Cs3Nb2AsSe11 (space group Cc) was studied in SCAN, where its formation energy per atom equals -0.9 eV atom⁻¹.
Measurements on OsP2 (Pnnm) find a = 5.084, b = 5.874, c = 2.904 Å (single crystal, 120 K, single-crystal X-ray diffraction, on the paper's own axes). marcasite-type osmium diphosphide was studied in HSE06+D3, where its a-axis length equals 5.045 angstrom, its b equals 5.840 angstrom and its c-axis lattice parameter equals 2.871 angstrom.
In the lab, ScFe2 (P63/mmc) shows a net moment of 0.967 μB/atom (at 4.2 K, by magnetometry). Within HSEsol, C14 ScFe2 is found to have a net magnetic moment μ of 1.3 μB/atom.
In experiments on NbF5 (C2/m), the formation enthalpy is -1810 kJ/mol (298 K). Within BLYP, niobium pentafluoride (space group No. 12) (remark: it relaxed far from the starting structure) is found to have a formation energy per atom of -3.2 eV atom⁻¹.
When Ba5(BO3)3F (Pnma) is measured, the volume is 16.12 Å³/atom (293 K, diffraction). Within revPBE, Ba5(BO3)3F (space group Pnma) is found to have a volume per atom of 17 Å³/atom.
In the lab, Mg3Al2Si3O12 (Ia-3d) shows a volume of 9.40 Å³/atom (298 K, diffraction). pyrope (Mg3Al2Si3O12) was studied in PBE+D3, where its volume per atom equals 9 Å³/atom.
Experiment gives Pb2V2O5(SeO3)2 (P-1) a volume of 14.04 Å³/atom (293 K, diffraction). Pb2V2O5(SeO3)2 (space group No. 2) was studied in DFT (PBEsol), where its volume per atom equals 14 Å³/atom.
When LiI (Fm-3m) is measured, the C44 is 13.5 GPa (300 K). Within revPBE+D3, cubic lithium iodide is found to have an elastic modulus C33 of 53.7 GPa, an elastic modulus C44 of 18.4 GPa and an elastic modulus C66 of 18.4 GPa.
Experiment gives HfPt (Pm-3m) a volume of 16.85 Å³/atom (diffraction). B33 HfPt was studied in revPBE, where its volume per atom equals 19 Å³/atom.
In the lab, CdSb (Pbca) shows a band gap of 0.5 eV. Within r²SCAN0, CdSb (space group Pbca) is found to have a theoretical Eg of 1.3 eV.
In experiments on BaMn2P2 (I4/mmm), the ordered moment is 4.2 μB (ThCr2Si2-type tetragonal, powder, for Mn, neutron diffraction). BaMn2P2 (barium manganese phosphide) (space group No. 139) was studied in BLYP, where its spin magnetic moment of Mn equals 3.07 μ_B.
Experimentally, AgInTe2 (I-42d) has a = 6.4 Å (chalcopyrite, X-ray diffraction). Within r²SCAN+D3, AgInTe2 (space group I-42d) is found to have an a-axis length of 6.484 angstrom and a c-axis lattice parameter of 12.741 angstrom.
In experiments on LiCuVO4 (Imma), the optical gap is 2.15 eV (single crystal, along b, ellipsometry on cooling). Within HSEsol, distorted inverse spinel lithium copper vanadate is found to have a theoretical smallest direct band-gap energy Eg,dir of 3.42 eV.
When Sr2SnS3F2 (orthorhombic) is measured, the band gap is 3.06 eV. Within HSE06+D3, Sr2SnS3F2 (space group No. 62) is found to have a theoretical Eg of 3.3 eV.
In the lab, Tl2Hg3S4 (C2/c) shows an optical gap of 2.05 eV (at an unstated temperature). Within HSE06 with spin-orbit coupling, Tl2Hg3S4 (space group C2/c) (on the r2SCAN+rVV10 structure) is found to have a theoretical Eg of 2.2 eV.
Experiment gives FePt3 (Pm-3m) a volume of 14.42 Å³/atom (diffraction). Within MS2, L12 FePt3 is found to have a volume per atom of 14 Å³/atom.
Experiment gives HfCo2 (Fd-3m) a formation enthalpy of -118.2 kJ/mol (298 K, direct synthesis calorimetry). Within vdW-DF3-opt2, cubic Laves phase HfCo2 is found to have a formation energy per atom of -0.4 eV atom⁻¹.
Fe2P (space group P-62m) was studied in PBE+D3, where its elastic modulus C33 equals 328 GPa, its elastic modulus C44 equals 122 GPa and its elastic modulus C66 equals 105 GPa.
Within HSE06+D3, spinel CdCr2O4 (space group Fd-3m) is found to have a theoretical Eg of 4.1 eV.
Experimentally, BaZrO3 (Pm-3m) has a volume of 14.73 Å³/atom (diffraction). Within optB86b-vdW, cubic barium zirconate is found to have a volume per atom of 15 Å³/atom.
Experiment gives KTaO3 (Pm-3m) a bulk modulus of 235 GPa (cubic perovskite, adiabatic). KTaO3 (space group Pm-3m) was studied in DFT (PBEsol), where its B0 equals 203 GPa.
Rb3Nb2AsSe11 (space group Cc) (on the r2SCAN+rVV10 structure) was studied in HISS, where its theoretical smallest direct band-gap energy Eg,dir equals 2.32 eV.
Within r²SCAN+rVV10, LiBaB9O15 (space group No. 167) is found to have a theoretical smallest direct band-gap energy Eg,dir of 6.10 eV.
Within RPA, Na2O2 (space group P-62m) (on the r2SCAN structure) is found to have a cohesive energy E_coh of 3.04 eV atom⁻¹.